Calculated properties

1. In4B3P7 (Cm, no. 8): HSE (remark: doubtful: the step to a band edge, which was taken from another method's bands, may not hold here) theoretical direct band gap 0.860 eV
2. SnSi2O6 (C2), on the lattice of GeSi2O6: HSE06@PBE theoretical direct band gap 5.273 eV
3. wurtzite LiF, under biaxial strain of +2% in the (0001) plane: r²SCAN theoretical direct band gap 8.379 eV [expt.: unstrained LiF (NaCl structure, Fm-3m): band gap 13.6 eV]
4. ordered Sn0.5Ge0.5O (P21/m, no. 11): HSE06@PBE theoretical direct band gap 2.689 eV
5. ordered Sn0.125Si0.875 (Cm, no. 8): vdW-DF2 theoretical direct band gap 0.551 eV
6. ordered Mg0.125Cd0.375Zn0.5O (P3m1, no. 156), (0001) plane strained biaxially by +2%, remaining dimensions unchanged: revPBE+D3(BJ) theoretical direct band gap 0.602 eV
7. wurtzite BAs, under biaxial strain of -1% in the (0001) plane: GW (G0W0@PBE) theoretical direct band gap 3.086 eV [expt.: unstrained BAs (zinc blende, F-43m): smallest direct gap 4.12 eV (300 K, spectroscopic ellipsometry)]
8. InGaSSe (P-3m1), +3.6% biaxial strain in the (0001) plane, other dimensions held: HSE06@PBE theoretical direct band gap 0.815 eV
9. cubic CdO2: HSE06@PBE theoretical direct band gap 3.096 eV
10. Y4Sb2Se3 (P-43m, no. 215), in the unit cell of Y4Sb2Te3: r²SCAN theoretical direct band gap 0.593 eV
11. ordered W0.5Mo0.5Se2 (P-6m2, no. 187): r2SCANh theoretical direct band gap 1.938 eV [expt.: W0.5Mo0.5Se2 (alloy, P63/mmc): smallest direct gap 1.56 eV (optical absorption at room temperature)]
12. GeS (Cmcm): GW (G0W0@PBEsol) theoretical direct band gap 1.288 eV [expt.: GeS (Pnma): smallest direct gap 1.6 eV (single crystal, room-temperature absorption)]
13. TlCl (Fm-3m, no. 225): GW (G0W0@PBE) theoretical direct band gap 3.961 eV [expt.: TlCl (CsCl structure, Pm-3m): smallest direct gap 3.41 eV (4.2 K, X6+ to X6-)]
14. KLaHf2O6 (Amm2, no. 38): SCAN theoretical direct band gap 4.268 eV
15. LuAl3O6 (R3, no. 146): WC theoretical direct band gap 5.059 eV
16. HCl (I4mm), at 3 GPa: HSE06@PBE theoretical direct band gap 6.778 eV
17. NaScSe2O6 (Pnma, no. 62): GGA-PBEsol theoretical direct band gap 3.874 eV [expt.: optical gap 5.5 eV (298 K, UV-vis diffuse reflectance)]
18. K2PbSnBr6 (P4/mmm, no. 123), external pressure of 2 GPa: PBEsol+D3 theoretical direct band gap 0.512 eV
19. AlIn4GaTe3Se3, sheet, -0.75% biaxial strain in its plane: GGA-PBEsol theoretical direct band gap 1.857 eV
20. GaP (R-3m): AM05 theoretical direct band gap 1.232 eV [expt.: GaP (F-43m): smallest direct gap 2.78 eV (E0 end point of the alloy series)]
21. dolomite-type SrB2SnO6: PW91 theoretical direct band gap 4.114 eV
22. SnPtS4 (P3m1, no. 156), -0.8% axial strain in the [11-20] direction: PBE+D3(BJ) (remark: doubtful: the k-points may have missed a band edge, or a crossing of bands) theoretical direct band gap 1.465 eV
23. Rb2KBiF6 (Fm-3m): r²SCAN theoretical direct band gap 5.357 eV
24. orthorhombic BaI2 (Pnma, no. 62), +0.75% axial strain in the [100] direction: PBE+D3(BJ) theoretical direct band gap 3.497 eV
25. wurtzite-derived MgGeN2, +3% axial strain in the [010] direction: GGA-PBEsol theoretical direct band gap 2.631 eV [expt.: MgGeN2 (Pna21): band gap 4.28 eV (film, optical transmittance)]
26. Al3P2As (P3m1, no. 156), under uniaxial strain of +1% in the [0001] direction, other dimensions fixed: GW (G0W0@PBE) theoretical direct band gap 3.134 eV
27. ordered LiGa0.5Al0.5O2 (C2/m, no. 12), under biaxial strain of -1.5% in the (010) plane: GGA-PBEsol theoretical direct band gap 5.101 eV
28. LuSi2TaO8 (I-4m2, no. 119), in the unit cell of LaSi2TaO8: GGA-PBEsol theoretical direct band gap 3.298 eV
29. Ba2LaTaO6 (C2/m, no. 12), (001) plane strained biaxially by +2%, remaining dimensions unchanged: GGA-PBE theoretical direct band gap 3.701 eV
30. ordered AuCl0.25I0.75 (Cm, no. 8), external pressure of 0.5 GPa: HSE06@PBE theoretical direct band gap 2.718 eV
31. Pb3Zr2HfO9 (Pm, no. 6), in the unit cell of Pb3Zr2TiO9: HSE theoretical direct band gap 3.862 eV
32. ScAlO3 (R32, no. 155), -2.4% axial strain in the [0001] direction: GGA-PBE theoretical direct band gap 4.243 eV